Calculated properties

| Crystal | Symmetry | Case | Method | Remark | Result | experimental value |
|---|---|---|---|---|---|---|
| tetragonal LaPbO2Br | I4mm, No. 107 | -1% biaxial strain in the (001) plane | r²SCAN | without LO-TO splitting | highest zone-center phonon 442 cm⁻¹ | - |
| monoclinic SrCaSn3O8 | Cm, No. 8 | - | r²SCAN | - | density 5.428 g/cm³; mean distance to the nearest neighbour 2.106 Å; lattice constant a 11.62 Å; lattice constant b 6.399 Å; lattice constant c 5.374 Å; β of the conventional cell 110.4 ° | - |
| Ga2PAs | C2/m | - | PET-OMAD-S (machine-learned potential) | - | formation energy -0.23 eV per atom | - |
| monoclinic Ga2SeTe2 | Cc, No. 9 | -1.5% biaxial strain in the (010) plane, other dimensions held | sX-LDA | - | calculated band gap 1.59 eV | unstrained Ga2SeTe2 (defect zincblende, vacancies without long-range order, F-43m): band gap = 1.27 eV (optical transmission and reflectance) |
| trigonal MgCd5Se4Te2 | P31m, No. 157 | - | optB88-vdW | doubtful: it includes the strain energy of another functional's geometry | formation energy -0.64 eV per atom | - |
| trigonal Cs2NaTa3O9 | P-3m1, No. 164 | - | optB86b-vdW | - | electron effective mass 0.43 electron masses | - |
| rhombohedral C | R-3m, No. 166 | +3.6% uniaxial strain along [0001], other dimensions held | vdW-DF-C09 | - | lowest optical phonon at the zone centre (negative if imaginary) 32.01 cm⁻¹ | - |
| trigonal GaAlAsBi | P3m1, No. 156 | - | GGA-PBEsol | - | volume 27.1 Å³ per atom | - |
| B4P2NSb | P-4m2 | - | GGA-PBEsol | - | volume 11.4 Å³ per atom | - |
| tetragonal Al3P2As | I-4m2, No. 119 | - | GGA-PBEsol | - | formation energy -0.52 eV per atom | - |
| rhombohedral Be2Hg5Te7 | R3m, No. 160 | - | HISS | - | calculated band gap 0.63 eV | - |
| tetragonal GaAlPN | P-4m2, No. 115 | - | PET-OMAD-S (machine-learned potential) | without LO-TO splitting | highest zone-center phonon 557 cm⁻¹ | - |
| triclinic Cu2HgBr2I2 | P1, No. 1 | - | HSE03+SOC | - | lowest optical phonon at the zone centre (negative if imaginary) 33.20 cm⁻¹ | - |
| In2AlGaAs2Sb2 | Pm | +3% biaxial strain in the (001) plane, other dimensions held | r2SCAN+D4 | - | calculated band gap 0.00 eV | - |
| Ti4CoNi7 | P2/m | - | HSE06 | - | density of states within about 0.4 eV of the Fermi level 0.592 states/eV per atom | - |
| Ca2SeF2 | I4/mmm | - | AFQMC | - | cohesive energy 4.999 eV/atom | - |
| rhombohedral Y2CuTe | R3m, No. 160 | - | r2SCAN+SOC | - | volume 26.8 Å³ per atom | - |
| tetragonal HfNb2N | P4/nmm, No. 129 | +3% biaxial strain in the (001) plane, other dimensions held | PET-MAD-S 1.6 (machine-learned potential) | - | energy relative to the unstrained cell 28.98 meV/atom; mean in-plane stress, positive in tension 9.597 GPa | - |
| monoclinic YP5 | P21/m, No. 11 | -1.6% uniaxial strain along [010] | HSE06 | - | calculated smallest direct gap 1.365 eV; energy relative to the unstrained cell 2.697 meV/atom; uniaxial stress, positive in tension -2.664 GPa | - |
| cubic NbPt3 | Pm-3m, No. 221 | -0.5% biaxial strain in the (001) plane | CHGNet 0.3.0 (machine-learned potential) | - | lowest optical phonon at the zone centre (negative if imaginary) 18.04 cm⁻¹ | - |
| tetragonal TiPt6Pd | P4/mmm, No. 123 | - | rMS-RPBEl | - | volume 14.9 Å³ per atom | - |
| tetragonal Au2AgSn | P4/mmm, No. 123 | - | r²SCAN | - | density of states within about 0.2 eV of the Fermi level 0.269 states/eV per atom; mean Fermi velocity 10.42 10⁵ m/s; Drude plasma energy (mean over directions) 6.967 eV; Drude plasma energy (in the basal plane) 6.991 eV; Drude plasma energy (along c) 6.917 eV; resistivity times mean free path, ρλ (mean over directions) 12.07 10⁻¹⁶ Ω m² | - |
| TiRuFeGe | F-43m | - | GGA-PBEsol | - | volume 12.7 Å³ per atom | - |
| orthorhombic PtSiGe | Pmn21, No. 31 | - | HSE06 | - | volume 16.6 Å³ per atom | - |
| trigonal Zr5WC3 | P3m1, No. 156 | - | r2SCAN+SOC | doubtful | density of states within about 0.2 eV of the Fermi level 0.701 states/eV per atom | - |
| Pt5Se6Te4 | P3m1 | +0.75% uniaxial strain along [11-20] | vdW-DF3-opt2 | - | density of states within about 0.4 eV of the Fermi level 0.345 states/eV per atom | - |
| orthorhombic Cu2GeS2Te | Imm2, No. 44 | -2% uniaxial strain along [010] | HSE06 | - | calculated band gap 1.10 eV | - |
| orthorhombic CrAu5 | Cmmm, No. 65 | -2.25% biaxial strain in the (001) plane, other dimensions held | LDA | - | magnetic moment 0.00 μB per atom | - |
| monoclinic Ac2YTl3Te6 | C2/m, No. 12 | -1% biaxial strain in the (010) plane | HSE06 | - | calculated band gap 1.55 eV | - |
| hexagonal ZrAgAl | P-6m2, No. 187 | +1.5% uniaxial strain along [0001] | LDA | - | density of states within about 0.2 eV of the Fermi level 0.680 states/eV per atom; mean Fermi velocity 3.694 10⁵ m/s | - |
| orthorhombic WAu5 | Cmmm, No. 65 | on the lattice of WIr5 | GGA-PBEsol | - | lowest optical phonon at the zone centre (negative if imaginary) 113.7 cm⁻¹ | - |
| orthorhombic LaNi4Sn | Cmmm, No. 65 | - | GGA-PBEsol | - | elastic Debye temperature 337.0 K | - |